Calculations on Ta$_2$InC (No. 194) with WC yield a formation energy of -0.47 eV/atom.
With TPSS, we obtain for CsYOS (Pmm2) a calculated band gap of 1.82 eV.
Calculations on a freestanding sheet of MoSSe (-1% in-plane biaxial strain) with GGA-PBE yield an energy relative to the unstrained cell of 3.092 meV/atom and a mean in-plane stress, positive in tension of -1.542 N/m.
Calculations on Cs$_4$HgNi$_3$F$_{12}$ (No. 65) with PBE+U yield a formation energy of -2.48 eV/atom.
With GGA-PBEsol, we obtain for WO$_3$ (No. 221) (+2.4% (001) biaxial strain, out-of-plane dimension fixed) a lowest optical phonon at the zone centre (negative if imaginary) of -365.4 cm⁻¹.
With LDA, we obtain for CsNSe (No. 38) (remark: without LO-TO splitting) a highest zone-center phonon of 844 cm-1.
With GGA-PBEsol, we obtain for C$_3$Si$_2$ (No. 160) (-1% equibiaxial strain in (11$\bar{2}$0)) a lattice constant a of 2.971 Å, a lattice constant c of 37.15 Å, a density of 3.213 g/cm³, a mean distance to the nearest neighbour of 1.719 Å, a shortest distance from C to its first shell of neighbours of 1.524 Å and a longest distance from C to its first shell of neighbours of 1.868 Å.
With GGA-PBEsol, we obtain for CrCl2 (Pnn2) (-2.4% biaxial strain in the (001) plane, other dimensions held) a hole mass (harmonic mean over directions) of 3.911 m_e, a largest spin moment on one atom of 3.224 μB, an energy relative to the unstrained cell of 2.889 meV/atom and a mean in-plane stress, positive in tension of -0.964 GPa. Measurements on unstrained CrCl2 (distorted rutile, Pnnm) find an ordered moment of 3.86 μB (for Cr).
Calculations on Hf2ZrTiN4 (P2/m) (+2% biaxial strain in the (100) plane, other dimensions held) with SCAN yield a density of states within about 0.2 eV of the Fermi level of 0.361 states/eV per atom.
With SevenNet-l3i5 (machine-learned potential), we obtain for LuY (No. 187) a formation energy of 0.01 eV/atom.
Calculations on body-centered cubic As with PBE+D3(BJ) yield a volume of 18.1 Å³/atom. In the lab, As (R-3m) shows a volume of 21.52 Å³/atom (299 K, diffraction).
Calculations on Ag2Cu2Al (R3m) (+1.6% biaxial strain in the (0001) plane) with EAM (force field) yield a volume of 15.4 Å³/atom.